Calculated properties

## Ba3Mg3AsP2H3 (R3)
vdW-DF-C09 results
mean atomic volume: 21 Å3/atom

## MoIr (P4/mmm)
DFT-HSE06 results
mean atomic volume: 15 Å3/atom
measured: MoIr (Pmma): volume 14.64 Å³/atom (diffraction)

## NaSr2LaSe4 (P2/m)
PET-OMat-S (machine-learned potential) results
mean atomic volume: 30 Å3/atom

## TiNi2Si2 (Fmmm)
DFT-HSE06 results
mean atomic volume: 13 Å3/atom

## Li2RbPSe4 (I-42m)
vdW-DF-C09 results
mean atomic volume: 25 Å3/atom

## SrCaMgGa (F-43m)
HSEsol results
mean atomic volume: 29 Å3/atom

## HfNiP (P-6m2), -1.2% biaxial strain in the (0001) plane
DFT-r2SCAN results
mean atomic volume: 14 Å3/atom

## MoWO5 (I4mm)
PET-OMat-S (machine-learned potential) results
mean atomic volume: 19 Å3/atom

## HfAu2 (I4/mmm)
BLYP results
mean atomic volume: 20 Å3/atom

## LaGa2Sb (P4/mmm)
DFT-r2SCAN results
mean atomic volume: 24 Å3/atom

## Hg2OTe (Cm)
DFT-PBEsol results
mean atomic volume: 24 Å3/atom

## Ti3Nb3W2Al4 (I4/mmm)
vdW-DF-C09 results
mean atomic volume: 16 Å3/atom

## In2Al2AsBi3 (R3m)
DFT-r2SCAN results
mean atomic volume: 33 Å3/atom

## Ta3W2N5 (P-6m2)
SevenNet-0 (machine-learned potential) results
mean atomic volume: 11 Å3/atom

## Cu3AsSe4 (P-43m), at 1 GPa
DFT-PBEsol results
mean atomic volume: 21 Å3/atom

## CaCo2Ge2 (I4/mmm)
DFT-r2SCAN results
mean atomic volume: 16 Å3/atom

## AgGa3 (P4/mmm)
HSEsol+SOC results
mean atomic volume: 17 Å3/atom

## MoO2I2 (C2/c)
rVV10 results
mean atomic volume: 25 Å3/atom

## MgCu2SiS2Te2 (C2)
PET-OMAD-S (machine-learned potential) results
mean atomic volume: 22 Å3/atom

## CsNaMg2P2 (P4mm)
PET-MAD-S 1.6 (machine-learned potential) results
mean atomic volume: 27 Å3/atom

## LaCuSi (P-6m2)
DFT-PBEsol results
mean atomic volume: 21 Å3/atom
measured: LaCuSi (P63/mmc): volume 21.41 Å³/atom (diffraction)

## InTe (Fm-3m), -2% uniaxial strain along [111]
CHGNet 0.3.0 (machine-learned potential) results
mean atomic volume: 31 Å3/atom
measured: unstrained InTe (Fm-3m): volume 29.22 Å³/atom (diffraction)

## Al6GaP3As4 (R3m)
DFT-PBEsol results
mean atomic volume: 22 Å3/atom

## AuZn2 (C2/m)
DFT-PBEsol results
mean atomic volume: 15 Å3/atom

## Re3S5Te (Cm)
rVV10 results
mean atomic volume: 19 Å3/atom

## Bi2O3 (R-3c)
DFT-PBEsol results
mean atomic volume: 16 Å3/atom
measured: Bi2O3 (P-421c): volume 16.88 Å³/atom (diffraction)

## MgOBr (C2/m)
HSE06+D3 results
mean atomic volume: 18 Å3/atom

## In2SeBr3Cl (Fmm2)
SCAN+rVV10 results
mean atomic volume: 33 Å3/atom

## CsRbS (F-43m)
DFT-PBEsol results
mean atomic volume: 41 Å3/atom

## In4GaP2Sb3 (R3m)
BEEF-vdW results
mean atomic volume: 32 Å3/atom

## HfTaNiSi3 (Amm2)
MACE-MPA-0 (machine-learned potential) results
mean atomic volume: 15 Å3/atom

## RuPt2NiAl4 (Cmmm)
DFT-PBEsol results
mean atomic volume: 13 Å3/atom